Simulation summary

ordered Cd0.75Hg0.25S in P-43m; Stillinger-Weber (force field); energy of mixing from HgS and CdS in the F-43m structure 0.048 meV/atom
InTe in Fm-3m; PET-OMAD-S (machine-learned potential); volume 29.0 Å³/atom [measured: volume = 29.22 Å³/atom (diffraction)]